Formula & Space group & Theory & Enthalpy of formation [eV atom⁻¹] & lab value \\
\hline
Os$_{2}$Re$_{2}$WC & P-6m2 & r2SCAN & 0.0 & - \\
IrMnLa2N4 & No. 88 & r2SCAN & -1.0 & - \\
cubic perovskite strontium ferrate(IV) & - & r2SCAN & -2.3 & - \\
SrScAlTiO6 & #4 & r2SCAN & -3.4 & - \\
MnCuBiGeO$_{6}$ & Pnma & r²SCAN+U & -1.6 & - \\
Cu3RuO4 & C2/m & r2SCAN & -0.8 & - \\
Ga$_{2}$TeSe & Cm & r²SCAN+rVV10 & -0.5 & - \\
MoMn$_{2}$LiO$_{4}$ & I4/mmm & r²SCAN+U & -2.0 & - \\
FeF3 & Pmmn & r²SCAN+U & -2.5 & FeF3 (R-3c): formation enthalpy -1020 kJ/mol, or -2.63 eV/atom \\
CsKFe2VO5(PO4) & C2/m & r²SCAN+U & -2.2 & - \\
AlHgSc & F-43m & SCAN & -0.5 & - \\
GeMo$_{2}$N$_{4}$ & R3m & r2SCAN & -0.3 & - \\
IrSc$_{2}$O$_{6}$ & P321 & r2SCAN & -2.4 & - \\
TmVO3 & Pnma & r²SCAN+U & -3.3 & - \\
PtPd$_{2}$Fe$_{3}$ & Cmmm & r2SCAN & -0.2 & - \\
Cu$_{3}$MgGeTc$_{3}$O$_{12}$ & R3 & r²SCAN+U & -1.6 & - \\
BCN & P-3m1 & r2SCAN & -0.5 & - \\
AlPO4 & Cc & r2SCAN & -2.7 & AlPO4 (P3221): formation enthalpy -1734 kJ/mol (298.15 K, HF solution calorimetry of Juza et al.) \\
Tc$_{2}$ThO$_{6}$ & Pnma & r2SCAN & -2.5 & - \\
RuPoBr$_{6}$ & P-31c & HSE06+D3 & -0.4 & - \\
Ba3Sr13Al8Ru8O48 & R3m & r2SCAN & -2.6 & - \\
RuGaO$_{4}$ & P2$_{1}$2$_{1}$2 & HSE06 & -1.3 & - \\
V$_{2}$TiO$_{6}$ & P2$_{1}$/m & r2SCAN & -2.8 & - \\
InSi$_{2}$Sb & Cc & r²SCAN+rVV10 & -0.1 & - \\